| Formula | Space group | Case | Method | Remark | Magnetization M [μB per atom] | experiment |
|---|---|---|---|---|---|---|
| orthorhombic VNbO₄ | Cmmm | - | PBEsol | - | 0.30 | - |
| 1T-ferrous chloride | P3̄m1 | - | rev-vdW-DF2 | - | 1.33 | FeCl2 (R-3m): saturation moment per atom = 1.467 μB (single crystal, in a saturating field, 4.2 K, saturation magnetisation above the metamagnetic transition) |
| CoCu | Pmmn | (001) surface, 15.0 Å film | PBEsol | - | 0.78 | - |
| corundum vanadium sesquioxide | R3̄c | - | PBEsol | - | 0.44 | - |
| (110)-oriented cubic BeCo surface | Pm3̄m | 11.0 Å thick | PBE | - | 0.26 | - |
| Heusler FeCo2Ge | Fm-3m | (110) surface, 6.0 Å film | PBE | - | 1.26 | - |
| Co | - | (0001) film, about 8 Å thick, with Pd for the outermost Co | PBEsol | - | 0.93 | - |
| (110)-oriented tetragonal Fe₃MnPtNi surface | P4mm | 5.4 Å thick | BLYP | - | 2.19 | - |
| (110)-oriented B2 VFe surface | - | 8.0 Å thick | r²SCAN+rVV10 | doubtful | 0.17 | - |
| (112̄0)-oriented rhombohedral NiPt surface | R3̄m | 6.7 Å thick | PBEsol | - | 0.53 | - |
| body-centered cubic nickel | - | - | WC | - | 0.48 | Ni (bcc, Im-3m): saturation moment per atom = 0.52 μB (film, grown on GaAs(100), thickness up to 3.5 nm) |
| iron | - | (0001) thin film, ~10 Å thick, outermost Fe replaced by Ni | PBEsol | doubtful | 0.57 | - |
| cubic iron disilicide | Fm3̄m | - | PBE | doubtful | 0.09 | - |
| D03 triiron silicide | - | - | PBE | - | 1.28 | saturation moment per atom = 1.21 μB (D0_3 (AlFe3 type), 6.5 K) |
| vanadium dioxide | - | (100) thin film, ~11 Å thick, outermost O replaced by S | PBE | - | 0.32 | - |
| GdCo3Ni2 | Cmmm | - | rSCAN | not the ground state | 2.07 | - |